Calculations on a 2D sheet of SnPt2Se3S3 with HSEsol (remark: doubtful) yield a valence band maximum below the vacuum level of 6.09 eV.
Calculations on MgAg (space group R-3m) with r²SCAN+D4 (remark: doubtful) yield an average band velocity magnitude at EF of 11.42 10⁵ m/s.
With DFT-r2SCAN, we obtain for Ca2LaTaO6 (space group Pmm2) (at 2 gigapascals) a lattice constant a of 3.914 angstrom, a unit cell dimension b of 7.730 angstrom, a unit-cell parameter c of 5.439 angstrom, a mass per unit volume of 5.005 g/cm3, a mean nearest-neighbor separation of 2.056 angstrom and an average distance from the Ca site to its 8 nearest neighbors of 2.702 angstrom.
Calculations on niobium pentoxide (space group I4/mmm) with DFT-PBE yield a mass per unit volume of 3.299 g/cm3, a mean nearest-neighbor separation of 1.917 angstrom, a lattice constant a of 5.267 angstrom, a unit-cell parameter c of 9.646 angstrom and a shortest Nb nearest-neighbor distance of 1.896 angstrom. Experimentally, Nb2O5 (phase not stated) has a density of 4.55 g/cm³.
Calculations on ordered GaTe0.5Se0.5 (space group P3m1) (at 6 gigapascals) with PBE+D3(BJ) yield a lattice constant a of 3.800 angstrom, a unit-cell parameter c of 30.46 angstrom, a mass per unit volume of 6.031 g/cm3, a mean nearest-neighbor separation of 2.456 angstrom, a d_min(Ga–first shell) of 2.373 angstrom and a first-shell Ga bond distance (max.) of 2.587 angstrom.
With PBE+U, we obtain for FeAu2F8 (space group P21/c) a heat of formation of -1.75 eV per atom.
Calculations on ordered W0.75Mo0.25O3 (space group Pmm2) (under biaxial strain of +1.6% in the (001) plane) with DFT-HSE06 yield a calculated lowest direct bandgap of 1.399 eV.
With SevenNet-0 (machine-learned potential), we obtain for BaCdMgTeO6 (space group F-43m) a heat of formation of -1.79 eV per atom.
With DFT-PBEsol, we obtain for a 2D sheet of PtSe (remark: without LO-TO splitting) a highest Γ-point phonon frequency of 216 1/cm.
Calculations on GaAlNP (space group P3m1) (under biaxial strain of -2% in the (0001) plane) with DFT (LDA) (remark: without LO-TO splitting) yield a highest Γ-point phonon frequency of 695 1/cm.
Calculations on ZrPtSi2 (space group Pmn21) (under biaxial strain of +2.4% in the (010) plane) with DFT-PBE yield an electronic DOS in a window of about ±0.2 eV centered on the Fermi energy of 0.338 states/eV per atom, a strain energy of 12.83 meV per atom and a mean in-plane stress σ∥ (positive = tensile) of 5.153 GPa.
With DFT-PBE, we obtain for Mg2LaTaO6 (space group C2/m) a heat of formation of -2.82 eV per atom.
Calculations on ordered Cd0.75Mg0.25Te0.5Se0.5 (space group Pm) with DFT-r2SCAN yield a conduction-band effective mass of 0.13 m0.
Calculations on tetragonal SrTiO3 (space group I4/mcm) (+2% uniaxial strain along [001], other dimensions held) with HSE06+D3(BJ)-ATM yield a calculated bandgap energy of 3.44 eV. In experiments on SrTiO3 (perovskite, I4/mcm), the band gap is 3.25 eV (single crystal, 8 K, time-gated photoluminescence).
With PET-OMAD-S+D3(BJ) (machine-learned potential), we obtain for Ti2ZrSnO8 (space group I-4) (-1.2% [001] uniaxial strain) a strain energy of 1.049 meV per atom and a uniaxial stress (tension positive) of -2.768 GPa.
With DFT-PBEsol, we obtain for AlGa3P3N (space group R3m) a K0 of 100 GPa.